Crystal & Space group & System & measured & Functional & Remark & Result \\
\hline
Si & - & defect pair of a substitutional zinc dopant and an iron interstitial defect, charge 0, spin 2, about Cs symmetry, nucleus: Si with 4 Si at 2.34 to 2.36 Å, 4.81 Å from the atom with the most spin, mean of 2 alike & - & r2SCAN on HSE06 geometries & the isotropic part lacks core polarization & isotropic ²⁹Si hyperfine coupling a -7.53 MHz; axial ²⁹Si hyperfine coupling b (A∥ = a + 2b) -1.61 MHz \\
Sn–O bond cleavage in Sn(OH)3-OSn(OH)3 (a cluster model of SnO2) by H2SO4 in aqueous solution & - & with 3 extra waters treated explicitly, 1 mol L⁻¹ preassembled etchant, metal first coordinates the incoming group & - & ωB97M-V/C-PCM//B3LYP-D4 & this method missed its lab check; the change with temperature is unreliable; the metal has fewer neighbors than in many solids, so may react far more easily than its film; the metal may hold too few waters; ωB97M-V's barriers on metals are below measured ones; forms with a further bridge, which can be much lower, were left out & log10 of the Eyring rate per bond in s⁻¹ (80 °C, 1 mol/L of preassociated etchant) 3.3; log10 of the Eyring rate per bond in s⁻¹ (160 °C, 1 mol/L of preassociated etchant) 5.2 \\
reaction Ru(C2H5)Cp(CO)* → Ru(C2H5)(CO)* + (Cp)* on Ru(10-11) & - & - & - & harmonic transition-state theory on r2SCAN+rVV10//rev-vdW-DF2 & the same calculation in rev-vdW-DF2 missed its lab check on barriers; the barrier may be far too high, as the path may not begin at the reactant's lowest pose; the path may not begin at the reactant's pose & log10 of the backward rate constant in s⁻¹ (300 °C, per site at unit coverages) 0.1 \\
IrCl⁻ formation by electron attachment to gas-phase IrHCl with loss of a neutral hydrogen atom & - & - & - & ωB97M-V//ωB97X-D3(BJ) & not checked against measurements; a ground state's spin is unsure & thermochemical threshold energy at 0 K 1.07 eV \\
lithium interstitial in amorphous Si3N4 & - & q = +1, cell-to-cell mean & - & HSE06 on r2SCAN geometries & not checked against measurements; a learned potential made the glass; the guest binds to a flaw of the glass in some cells & barrier to migrate 10 Å from its lowest site 2.15 eV \\
amorphous phase of In-Ga-Zn-O with 1:3:2 cation stoichiometry & - & O atom (neighbours Ga at 1.89 Å (which has 4 O), Zn at 1.97 Å (4 O), Ga at 2.01 Å (5 O), In at 2.23 Å (5 O); 3.13 Å from the defect) at an O vacancy (charge +2; the missing O was bonded to 2 In and 1 Zn; nearest metals In at 2.2 Å, In at 2.5 Å, Zn at 2.7 Å, Ga at 3.4 Å and Ga at 3.5 Å) & - & LAK with a full core hole on r2SCAN geometries & such values missed their lab check; a learned potential made the glass; includes a lasting rearrangement of the glass & shift of the onset of the O K-edge absorption (relative to the same atom without the defect) -0.41 eV; shift of the centroid of the O K-edge absorption (relative to the same atom without the defect) -0.37 eV \\
beta-PtO2 & Pnnm & - & PtO2 (P-3m1): band gap 1.3 eV (film, optical) & RPBE//rev-vdW-DF2 & on a k-mesh that can miss the band edges & calculated band gap 0.63 eV \\
amorphous InGaZnO4 of low density (4.75 g/cm³) & - & Ga atom (bonded to 4 O; 3.32 Å from the defect) at interstitial H (charge -1; as H on metal; nearest metals Ga at 1.6 Å, Ga at 3.3 Å, Zn at 3.5 Å, Zn at 3.5 Å and Ga at 3.6 Å) & - & r2SCAN & not checked against measurements; a learned potential made the glass; usually not the lowest form at this charge; includes a lasting rearrangement of the glass; without the cell's charged background, about 0.2 eV higher per unit of positive charge; with the core hole its sign may differ & initial-state Ga 1s binding-energy shift (relative to its element's mean in the defect-free film) 0.04 eV; initial-state Ga 1s binding-energy shift (relative to the same atom without the defect) -0.03 eV \\